Simulation summary

r2SCAN predicts that Cr8GaCd3AsS15 (Pm) has an E_f of -1.0 eV atom⁻¹. r2SCAN gives ZnFe3Nb2 (P63/mmc) a bulk modulus K of 167 GPa. HSE06 gives AlInAs2 (Pna21) a computed Eg (direct) of 1.60 eV. diffusion Monte Carlo on cohesion (with LDA's fixed nodes, against r2SCAN+rVV10) gives Rb3Sb2I6Br3 (P-3m1) a change in cohesive energy on going from DFT to diffusion QMC of -0.12 eV atom⁻¹. r2SCAN gives the (110) face of Rh2Mn2H (Cmce) a γ_surf of 1.9 J/m2. r2SCAN+rVV10 gives AgCuPtS2 (P21/m) an E_f of -0.2 eV atom⁻¹. r2SCAN gives the (010) face of CaCs2Te2 (Ibam) a γ_surf of 0.1 J/m2. PBEsol gives K5Sr3Nb4Mo4O24 (C2) an E_f of -2.5 eV atom⁻¹. HSE06 gives B3N3I2 (C2) a computed electronic band gap of 1.9 eV. r2SCAN predicts that Mo9Ge (P4/m) has a cell volume per atom of 16 A^3/atom. r2SCAN predicts that Ni7B (R-3) has a cell volume per atom of 10 A^3/atom. r2SCAN+U+rVV10 gives Fe2CuO2F4 (P42/mnm) an E_f of -2.0 eV atom⁻¹. r2SCAN predicts that pyrolusite (manganese dioxide) has a current spin polarization P (maximized over direction) of 0.00 %, a largest altermagnetic splitting between spin-up and spin-down bands of 0.00 eV, an average altermagnetic spin splitting of 0.000 eV and an energy of the lowest non-altermagnetic order relative to the lowest altermagnetic order of -2.4 meV per magnetic atom. r2SCAN+U+rVV10 gives Sr4Mn2NCl9 (P-421m) an E_f of -2.3 eV atom⁻¹. HSE06 predicts that MnO (Pca21) has an E_f of -1.9 eV atom⁻¹. Measurements on MnO (Fm-3m) find a formation enthalpy of -385.2 kJ/mol (powder, tabulated thermochemical value). r2SCAN gives Sr2Ag2O3 (Pmmn) an E_f of -1.8 eV atom⁻¹. r2SCAN+U predicts that V2NiO5 (P-1) has an E_f of -2.2 eV atom⁻¹. r2SCAN+rVV10 predicts that Sn2ZrO6 (P21/c) has a cell volume per atom of 12 A^3/atom. r2SCAN+U gives WBO4 (I41/a) a cell volume per atom of 8 A^3/atom. r2SCAN gives SnSi (F-43m) a cell volume per atom of 27 A^3/atom. r2SCAN+U predicts that VRuAlO5 (P21/c) has a maximum atomic magnetic moment μ_max of 1.18 μB, a magnetic polarization J of 0.00 T and an absolute value of the spin polarization at EF of 100 %. rev-vdW-DF2 gives Cs7Sn7SbSe12 (R3) a magnetic moment of 0.0 μB/atom. r2SCAN+U predicts that ZnMnO2 (R-3m) has a magnetic moment of 0.0 μB/atom. r2SCAN predicts that the (001) face of Mn2ThB2 (I4/mmm) has a γ_surf of 2.1 J/m2.